DFT results

We ran DFT-PBE on B2 AgF and found that its mean atomic volume is 14 Å³ per atom. Experiment gives AgF (Fm-3m) a volume of 14.89 Å³/atom (diffraction).
When the (11-20) surface of FeCo3 [P-6m2] (7.4 Å film) is calculated with DFT-r2SCAN, the workfunction is 4.3 eV.
When P substituting for Si in trigonal ordered Ge0.75Si0.25 [P-3m1, No. 164] (substituted fraction x = 1/8) is calculated with DFT-PBE, the lattice parameter along the a axis is 4.024 Å, the cell parameter along the c axis is 13.13 Å, the mean distance between the dopant and its 4 nearest neighbours is 2.467 Å and the relative change in volume per atom is 0.355 %.
When a neutral Mg monovacancy (12-fold site) in C14 CaMg2 (periodic cell with 36 atoms) is calculated with DFT-r2SCAN, the average displacement of first-nearest-neighbor atoms away from the defect site is 0.010 Å and the max. displacement of host atoms is 0.046 Å.
When a (010) slab of orthorhombic ordered CaSn0.5Ge0.5 [Amm2, No. 38] (7.0 Å thick layer) is calculated with DFT-r2SCAN, the surface energy per unit area is 0.9 J/m^2.
We ran r2SCAN+D3(BJ) on monoclinic Hf3S2Se2Te2 [C2, No. 5] and found that its formation energy per atom is -1.5 eV/atom.
When a (100) slab of orthorhombic ordered PdGe0.5Si0.5 [Pmn21, No. 31] (5.2 Å thick layer) is calculated with DFT-PBE, the workfunction is 4.4 eV.
We ran DFT-r2SCAN on alpha-CdSO4 [Pmn21, No. 31] and found that its theoretical VBM–CBM gap is 4.0 eV.
We ran r2SCAN+rVV10 on a 2D sheet of monoclinic ordered W0.5Mo0.5O3 [Pm, No. 6] (2L) (remark: doubtful) and found that its ionization potential is 9.1 eV.
When a (11-20) slab of trigonal ordered ZnS0.75Se0.25 [P3m1, No. 156] (9.5 Å thick layer) is calculated with HSE06@PBE, the theoretical VBM–CBM gap is 3.6 eV.
When a (111) slab of δ-TiH2 (15.3 Å thick layer) is calculated with DFT (LDA), the density of states N(E) averaged over approximately E_F ± 0.2 eV is 0.711 states/eV per atom.
We ran DFT-r2SCAN on a neutral Se monovacancy (site 3 of 3) in monoclinic Al2Se3 [Cc, No. 9] (Se-rich limit, 30-atom supercell) and found that its ΔE_f is 2.8 eV.